Calculated properties

[PBEsol] SnGe2Si5 [Amm2]: Hill-averaged shear modulus GH = 48.32 GPa, Young's modulus E in the Hill approximation = 119.9 GPa, E_mix (ref. Ge3Si5 and Sn3Si5, both Amm2) = 11.70 meV per atom, Poisson's ratio from the Hill-averaged bulk and shear moduli = 0.240, empirically estimated Vickers hardness = 7.297 GPa, longitudinal sound velocity vl (polycrystalline) = 6.127 km s⁻¹
[MACE-MPA-0 (machine-learned potential)] NaLi5MnCl8 [Immm]: Hill-averaged shear modulus GH = 16.57 GPa, Young's modulus E in the Hill approximation = 41.87 GPa, highest Γ-point phonon frequency of the simulation cell = 358.4 cm-1, E_mix (ref. Na6MnCl8 and Li6MnCl8, both Fm-3m) = 8.438 meV per atom, Poisson's ratio from the Hill-averaged bulk and shear moduli = 0.263, longitudinal sound velocity vl (polycrystalline) = 4.810 km s⁻¹
[PET-OMat-S (machine-learned potential)] Ca2Pb3Sn2Sb [P-4m2]: Hill-averaged shear modulus GH = 13.12 GPa, Young's modulus E in the Hill approximation = 35.35 GPa, c11 = 52.14 GPa, c12 = 33.62 GPa, c13 = 32.15 GPa, c33 = 47.22 GPa
[PET-OMAD-S (machine-learned potential)] ordered IrAl0.25Ga0.75 [Im-3m]: Hill-averaged shear modulus GH = 79.74 GPa, Young's modulus E in the Hill approximation = 213.8 GPa, highest Γ-point phonon frequency of the simulation cell = 293.1 cm-1, E_mix (ref. IrGa and IrAl, both Pm-3m) = 3.983 meV per atom, Poisson's ratio from the Hill-averaged bulk and shear moduli = 0.341, longitudinal sound velocity vl (polycrystalline) = 4.645 km s⁻¹
[Stillinger-Weber (force field)] CdHgZnTe3 [Imm2]: Hill-averaged shear modulus GH = 17.78 GPa, Young's modulus E in the Hill approximation = 47.23 GPa
[PET-OMAD-S (machine-learned potential)] TaNbCN [R-3m]: Hill-averaged shear modulus GH = 152.2 GPa, Young's modulus E in the Hill approximation = 389.3 GPa, c11 = 475.6 GPa, c12 = 185.0 GPa, c13 = 213.4 GPa, c33 = 466.4 GPa
[PBE] zinc-blende gallium(III) phosphide [F-43m]: Hill-averaged shear modulus GH = 52.08 GPa, Young's modulus E in the Hill approximation = 127.8 GPa, c11 = 128.4 GPa, c12 = 53.05 GPa, c44 = 64.70 GPa, Poisson's ratio from the Hill-averaged bulk and shear moduli = 0.227; vs measured: shear modulus = 56.5 GPa, Young's modulus = 139 GPa (polycrystal, 298 K), C11 = 140.5 GPa (298 K), C12 = 62.5 GPa (cubic, single crystal), C44 = 70.47 GPa (single crystal, 300 K), Poisson's ratio = 0.31 (single crystal)
[PET-OMat-S (machine-learned potential)] Bi2FeRuO6 [R3]: Hill-averaged shear modulus GH = 33.11 GPa, Young's modulus E in the Hill approximation = 89.77 GPa, highest Γ-point phonon frequency of the simulation cell = 607.6 cm-1, Poisson's ratio from the Hill-averaged bulk and shear moduli = 0.355, longitudinal sound velocity vl (polycrystalline) = 4.189 km s⁻¹, transverse sound velocity vt of the polycrystalline aggregate = 1.984 km s⁻¹
[SevenNet-l3i5+D3(BJ) (machine-learned potential)] Ba2ZrPbO6 [I4/m]: Hill-averaged shear modulus GH = 47.16 GPa, Young's modulus E in the Hill approximation = 126.8 GPa, highest Γ-point phonon frequency of the simulation cell = 722.0 cm-1, E_mix (ref. BaPbO3 and BaZrO3, both I4/mcm) = -10.97 meV per atom, Poisson's ratio from the Hill-averaged bulk and shear moduli = 0.344, longitudinal sound velocity vl (polycrystalline) = 5.270 km s⁻¹
[MACE-MPA-0 (machine-learned potential)] Si7Ge [P-43m]: Hill-averaged shear modulus GH = 47.52 GPa, Young's modulus E in the Hill approximation = 119.8 GPa, ΔH_mix from the Fd-3m end members Ge and Si = 7.311 meV per atom, Poisson's ratio from the Hill-averaged bulk and shear moduli = 0.261, empirically estimated Vickers hardness = 7.175 GPa, longitudinal sound velocity vl (polycrystalline) = 7.387 km s⁻¹
[PET-OMat-S+D3(BJ) (machine-learned potential)] GaIn3Sb3As [Aem2]: Hill-averaged shear modulus GH = 21.95 GPa, Young's modulus E in the Hill approximation = 56.81 GPa, highest Γ-point phonon frequency of the simulation cell = 225.7 cm-1, E_mix (ref. GaIn3As4 and GaIn3Sb4, both Pmm2) = 5.426 meV per atom
[PBE] LiAg3Cl4 [C2/m]: Hill-averaged shear modulus GH = 7.08 GPa, Young's modulus E in the Hill approximation = 19.99 GPa
[PBEsol] ordered Sn0.5Si0.5O2 [Pmmm]: Hill-averaged shear modulus GH = 113.4 GPa, Young's modulus E in the Hill approximation = 291.8 GPa, Poisson's ratio from the Hill-averaged bulk and shear moduli = 0.287, longitudinal sound velocity vl (polycrystalline) = 8.123 km s⁻¹, transverse sound velocity vt of the polycrystalline aggregate = 4.441 km s⁻¹, Debye characteristic temperature from elastic data = 681.0 K
[PBEsol] AlVC2 [P63mc]: Hill-averaged shear modulus GH = 61.44 GPa, Young's modulus E in the Hill approximation = 164.1 GPa, c11 = 293.4 GPa, c12 = 174.5 GPa, c13 = 115.4 GPa
[SevenNet-l3i5 (machine-learned potential)] Ba3Mg2ZnB3O9F3 [R3]: Hill-averaged shear modulus GH = 30.22 GPa, Young's modulus E in the Hill approximation = 80.47 GPa, highest Γ-point phonon frequency of the simulation cell = 1254 cm-1, E_mix (ref. BaZnBO3F and BaMgBO3F, both P-6) = -1.873 meV per atom, Poisson's ratio from the Hill-averaged bulk and shear moduli = 0.331, longitudinal sound velocity vl (polycrystalline) = 5.301 km s⁻¹
[PET-OMat-S (machine-learned potential)] CoAsP [P21]: Hill-averaged shear modulus GH = 95.11 GPa, Young's modulus E in the Hill approximation = 235.1 GPa
[PBEsol] YSc2N3 [Immm]: Hill-averaged shear modulus GH = 145.9 GPa, Young's modulus E in the Hill approximation = 350.4 GPa
[PBEsol] alpha-gallium(III) nitride: Hill-averaged shear modulus GH = 107.2 GPa, Young's modulus E in the Hill approximation = 270.3 GPa, c11 = 344.4 GPa, c12 = 128.2 GPa, c13 = 92.78 GPa, c33 = 381.4 GPa; vs measured: shear modulus = 120 GPa (isotropic average), Young's modulus = 294 GPa, C11 = 390 GPa (single crystal, 300 K), C12 = 145 GPa (wurtzite, single crystal, bulk), C13 = 110 GPa (wurtzite, 298 K), C33 = 398 GPa (wurtzite, single crystal, bulk)
[PET-OMAD-S (machine-learned potential)] rock-salt TaC [Fm-3m]: Hill-averaged shear modulus GH = 156.3 GPa, Young's modulus E in the Hill approximation = 400.9 GPa, c11 = 663.2 GPa, c12 = 129.3 GPa, c44 = 107.5 GPa; vs measured: shear modulus = 216 GPa (room-temperature experiment of Brown et al. 1966), Young's modulus = 560 GPa, C11 = 595 GPa (B1, single crystal, ultrasonics), C12 = 150 GPa (B1, single crystal, neutron data), C44 = 190 GPa (B1, single crystal, neutron data)
[PBE+D3(BJ)] Hf4TeSe6S [P3m1]: Hill-averaged shear modulus GH = 24.94 GPa, Young's modulus E in the Hill approximation = 60.02 GPa, E_mix (ref. Hf2Se3S and Hf2TeSe3, both P-3m1) = 0.169 meV per atom, Poisson's ratio from the Hill-averaged bulk and shear moduli = 0.203, highest Γ-point phonon frequency of the simulation cell = 291.3 cm-1
[PBEsol] AlGa5As6 [P31m]: Hill-averaged shear modulus GH = 40.44 GPa, Young's modulus E in the Hill approximation = 102.0 GPa, E_mix (ref. GaAs and AlAs, both P63mc) = 1.602 meV per atom
[SevenNet-l3i5+D3(BJ) (machine-learned potential)] BiSb3Se2Te4 [Pm]: Hill-averaged shear modulus GH = 16.03 GPa, Young's modulus E in the Hill approximation = 42.80 GPa
[PET-OMat-S (machine-learned potential)] ordered Ta0.4Nb0.6N [C2]: Hill-averaged shear modulus GH = 220.8 GPa, Young's modulus E in the Hill approximation = 541.6 GPa, Poisson's ratio from the Hill-averaged bulk and shear moduli = 0.226, longitudinal sound velocity vl (polycrystalline) = 7.646 km s⁻¹, transverse sound velocity vt of the polycrystalline aggregate = 4.547 km s⁻¹, Debye characteristic temperature from elastic data = 673.0 K
[PBEsol] Ge3Si7 [Imm2]: Hill-averaged shear modulus GH = 58.48 GPa, Young's modulus E in the Hill approximation = 143.1 GPa
[PET-OMat-S+D3(BJ) (machine-learned potential)] W3MoSe4Te4 [Pm]: Hill-averaged shear modulus GH = 29.96 GPa, Young's modulus E in the Hill approximation = 74.87 GPa, Poisson's ratio from the Hill-averaged bulk and shear moduli = 0.250
[PET-OMat-S (machine-learned potential)] PdPtSTe [Pmm2]: Hill-averaged shear modulus GH = 16.35 GPa, Young's modulus E in the Hill approximation = 46.11 GPa
[SevenNet-l3i5 (machine-learned potential)] Pb4SSeTe2 [R3m]: Hill-averaged shear modulus GH = 21.16 GPa, Young's modulus E in the Hill approximation = 54.47 GPa, c11 = 68.82 GPa, c12 = 25.63 GPa, c13 = 33.68 GPa, c33 = 60.10 GPa
[PET-MAD-S 1.6 (machine-learned potential)] CaCd3Si [P4/nmm]: Hill-averaged shear modulus GH = 18.58 GPa, Young's modulus E in the Hill approximation = 49.87 GPa, c11 = 75.52 GPa, c12 = 39.69 GPa, c13 = 36.25 GPa, c33 = 101.1 GPa
[PBE] titania (anatase): Hill-averaged shear modulus GH = 55.78 GPa, Young's modulus E in the Hill approximation = 151.7 GPa, c11 = 320.4 GPa, c12 = 149.6 GPa, c13 = 141.3 GPa, c33 = 189.9 GPa; vs measured: TiO2 (rutile, P42/mnm): Young's modulus = 277 GPa; TiO2 (tetragonal): shear modulus = 113 GPa (polycrystal, 293 K)
[EAM (force field)] CoAu [P4/mmm]: Hill-averaged shear modulus GH = 48.74 GPa, Young's modulus E in the Hill approximation = 133.9 GPa, ΔH_mix from the Fm-3m end members Au and Co = -42.88 meV per atom, Poisson's ratio from the Hill-averaged bulk and shear moduli = 0.374, longitudinal sound velocity vl (polycrystalline) = 4.000 km s⁻¹, transverse sound velocity vt of the polycrystalline aggregate = 1.794 km s⁻¹
[MACE-MPA-0+D3(BJ) (machine-learned potential)] Sc5InN6 [C2/m]: Hill-averaged shear modulus GH = 150.8 GPa, Young's modulus E in the Hill approximation = 363.5 GPa, Poisson's ratio from the Hill-averaged bulk and shear moduli = 0.205, longitudinal sound velocity vl (polycrystalline) = 8.887 km s⁻¹, transverse sound velocity vt of the polycrystalline aggregate = 5.411 km s⁻¹, Debye characteristic temperature from elastic data = 791.1 K
[PET-OMat-S (machine-learned potential)] Ru2Fe4CoNi5 [I4mm]: Hill-averaged shear modulus GH = 90.44 GPa, Young's modulus E in the Hill approximation = 234.4 GPa, highest Γ-point phonon frequency of the simulation cell = 272.9 cm-1, Poisson's ratio from the Hill-averaged bulk and shear moduli = 0.296, longitudinal sound velocity vl (polycrystalline) = 5.818 km s⁻¹, transverse sound velocity vt of the polycrystalline aggregate = 3.131 km s⁻¹